First-principles data

CoMnCs<sub>2</sub>I<sub>6</sub> (space group #164) / PBEsol (remark: doubtful: it includes the strain energy of another functional's geometry) / formation energy from the elements -1.04 eV atom⁻¹
ZrCrAgS<sub>4</sub> (space group #10) / r2SCAN (remark: doubtful: it includes the strain energy of another functional's geometry) / formation energy from the elements -1.17 eV atom⁻¹
GaWMg<sub>14</sub> (space group #38) / r2SCAN (remark: doubtful: it includes the strain energy of another functional's geometry) / formation energy from the elements 0.15 eV atom⁻¹
GaIn<sub>2</sub>Li<sub>4</sub>As (space group #166) / PBEsol / formation energy from the elements -0.33 eV atom⁻¹
Sn2Ge3SSe4 (space group Cm) / LDA / formation energy from the elements -0.38 eV atom⁻¹
BiAgBr<sub>4</sub> (space group #166) / PET-MAD-S 1.6 (machine-learned potential) (remark: doubtful: it includes the strain energy of another functional's geometry) / formation energy from the elements -0.51 eV atom⁻¹
Zn<sub>3</sub>BeSe<sub>4</sub> (space group #156) / PBEsol+D3(BJ) / formation energy from the elements -0.61 eV atom⁻¹
ScB<sub>2</sub>N<sub>3</sub> (space group #155) / LDA (remark: doubtful: it includes the strain energy of another functional's geometry) / formation energy from the elements -1.18 eV atom⁻¹
Zn<sub>2</sub>Cd<sub>3</sub>S<sub>3</sub>Se<sub>2</sub> (space group #8) / PBE (remark: doubtful: it includes the strain energy of another functional's geometry) / formation energy from the elements -0.68 eV atom⁻¹
FeMnV<sub>2</sub> (space group #123) / r2SCAN (remark: doubtful: it includes the strain energy of another functional's geometry) / formation energy from the elements -0.07 eV atom⁻¹
Ca2MgPdHg (space group Imm2) / r2SCAN (remark: doubtful: it includes the strain energy of another functional's geometry) / formation energy from the elements -0.53 eV atom⁻¹
monoclinic copper germanium sulfide / PBE / formation energy from the elements -0.33 eV atom⁻¹; vs experiment: formation enthalpy = -226 kJ/mol (298 K, EMF)
V<sub>2</sub>Ni<sub>5</sub>Ge<sub>5</sub> (space group #63) / PBE / formation energy from the elements -0.17 eV atom⁻¹
HfMoN2 (space group P-6m2) / r2SCAN (remark: doubtful: it includes the strain energy of another functional's geometry) / formation energy from the elements -1.10 eV atom⁻¹
SiGa (space group #119) / PBE / formation energy from the elements 0.27 eV atom⁻¹
HfSnS4 (space group C2/m) / LAK (remark: doubtful: it includes the strain energy of another functional's geometry) / formation energy from the elements -1.11 eV atom⁻¹
tantalum pentoxide (Ta<sub>2</sub>O<sub>5</sub>) (space group #59) / MACE-MPA-0+D3(BJ) (machine-learned potential) / formation energy from the elements -3.02 eV atom⁻¹; vs experiment: Ta2O5 (β): formation enthalpy = -489 kcal/mol (powder, 298.15 K, combustion bomb calorimetry)
ReMoS<sub>4</sub> (space group #187) / LDA (remark: doubtful: it includes the strain energy of another functional's geometry) / formation energy from the elements -0.76 eV atom⁻¹
PtMnSb (space group #131) / rev-vdW-DF2 / formation energy from the elements -0.09 eV atom⁻¹
HfZrS4 (space group Pmmn) / PBEsol (remark: doubtful: it includes the strain energy of another functional's geometry) / formation energy from the elements -1.37 eV atom⁻¹
L12 SnPt<sub>3</sub> (space group #221) / LAK / formation energy from the elements -0.35 eV atom⁻¹; vs experiment: formation enthalpy = -200 kJ/mol (give or take 0.022, at 298 K, by direct calorimetry)
Nb3TiO8 (space group P-43m) / PBEsol / formation energy from the elements -2.67 eV atom⁻¹
Zn2GeTe3 (space group P3m1) / rSCAN (remark: doubtful: it includes the strain energy of another functional's geometry) / formation energy from the elements -0.27 eV atom⁻¹
Sn<sub>2</sub>Cu<sub>3</sub>Au<sub>3</sub> (space group #38) / LDA / formation energy from the elements -0.01 eV atom⁻¹
AgAuO<sub>8</sub>I<sub>2</sub> (space group #160) / MACE-MPA-0+D3(BJ) (machine-learned potential) / formation energy from the elements -0.13 eV atom⁻¹
MoW<sub>3</sub>S<sub>6</sub>Te<sub>2</sub> (space group #6) / r2SCAN+D3(BJ) / formation energy from the elements -0.75 eV atom⁻¹
In<sub>2</sub>B<sub>4</sub>N<sub>5</sub>As (space group #8) / rVV10 / formation energy from the elements -0.40 eV atom⁻¹
ordered CsCl<sub>0.25</sub>Br<sub>0.75</sub> (space group #65) / PET-MAD-S 1.6 (machine-learned potential) / formation energy from the elements -2.17 eV atom⁻¹
post-perovskite RhCaO<sub>3</sub> / LAK (remark: doubtful: it includes the strain energy of another functional's geometry) / formation energy from the elements -2.03 eV atom⁻¹
Mn5S4Se (space group Cm) / MACE-MPA-0 (machine-learned potential) / formation energy from the elements -0.50 eV atom⁻¹
VWSe<sub>4</sub> (space group #65) / PBE / formation energy from the elements -0.31 eV atom⁻¹
AlScGa<sub>2</sub>O<sub>6</sub> (space group #148) / MACE-MPA-0 (machine-learned potential) / formation energy from the elements -2.63 eV atom⁻¹